Simulation summary

r²SCAN+rVV10 run on CsYPuBr6 in P-31c finished: volume per atom = 41 Å3/atom
r²SCAN+U+rVV10 run on monoclinic Fe2AuBr8 in C2/m finished: volume per atom = 30 Å3/atom
r²SCAN run on CaCoB4 in Pbam finished: volume per atom = 9 Å3/atom
r²SCAN run on orthorhombic HfZr2NiCu2In3 in Amm2 finished: volume per atom = 18 Å3/atom
r²SCAN run on BaZn2Al6 in P4/mmm finished: volume per atom = 20 Å3/atom
r²SCAN+rVV10 run on triclinic CuSbS2 in P-1 finished: volume per atom = 23 Å3/atom [experiment: CuSbS2 (Pnma): volume = 20.69 Å³/atom (diffraction)]
r²SCAN+U run on orthorhombic Co3OF5 in Amm2 finished: volume per atom = 11 Å3/atom
r²SCAN run on trigonal Rb3Ag2PdF9 in P-3m1 finished: volume per atom = 16 Å3/atom
r²SCAN run on AcAg2O4 in C2/c finished: volume per atom = 15 Å3/atom
r²SCAN run on rhombohedral Ca2GaAl3 in R-3m finished: volume per atom = 21 Å3/atom
r²SCAN run on tetragonal LaZn2Al2 in P4/nmm finished: volume per atom = 20 Å3/atom [experiment: LaZn2Al2 (I4/mmm): volume = 20.29 Å³/atom (diffraction)]
r²SCAN run on orthorhombic VFeAs2 in Pmn21 finished: volume per atom = 15 Å3/atom
r²SCAN+U run on Fr3Mn2O8 in R-3m finished: volume per atom = 21 Å3/atom
r²SCAN+U run on Na2SrCoV2O8 in P21/c finished: volume per atom = 13 Å3/atom [experiment: volume = 12.87 Å³/atom (293 K, diffraction)]
r²SCAN run on tetragonal CaZrAs in P4/nmm finished: volume per atom = 23 Å3/atom
r²SCAN run on Sc4PtZn3 in P4/mmm finished: volume per atom = 18 Å3/atom
r²SCAN run on LiCu2F4 in P21/m finished: volume per atom = 11 Å3/atom
r²SCAN+rVV10 run on PbCeCu2Cl8 in P-1 finished: volume per atom = 26 Å3/atom
r²SCAN run on MgPdCm2O6 in P21/c finished: volume per atom = 12 Å3/atom
r²SCAN+rVV10 run on C6H2KN3O7 in P21/m finished: volume per atom = 11 Å3/atom [experiment: volume = 11.93 Å³/atom (295 K, diffraction)]
r²SCAN run on orthorhombic LiSc2TaN4 in Fmm2 finished: volume per atom = 11 Å3/atom
r²SCAN run on tetragonal Cu5SiSb in P4/mmm finished: volume per atom = 14 Å3/atom
r²SCAN run on ZrNbGaC in P-6m2 finished: volume per atom = 16 Å3/atom
r²SCAN run on cubic ScAgZnIn in F-43m finished: volume per atom = 19 Å3/atom
r²SCAN run on orthorhombic LaYNi2 in Pmc21 finished: volume per atom = 21 Å3/atom
r²SCAN run on monoclinic Au4SnSb in C2/m finished: volume per atom = 21 Å3/atom
r²SCAN run on monoclinic Cr2Rh6Pt in C2/m finished: volume per atom = 14 Å3/atom
r²SCAN run on Ni3Cu2Al in P-3m1 finished: volume per atom = 11 Å3/atom
r²SCAN+U run on trigonal TlCrMo2O8 in P-3m1 finished: volume per atom = 17 Å3/atom
r²SCAN run on tetragonal Ba2Pd4GaSn3 in P-4m2 finished: volume per atom = 24 Å3/atom
r²SCAN+U run on monoclinic Cs2UCl5F in Cm finished: volume per atom = 34 Å3/atom
r²SCAN run on monoclinic Fe9Rh3B4 in Pm finished: volume per atom = 11 Å3/atom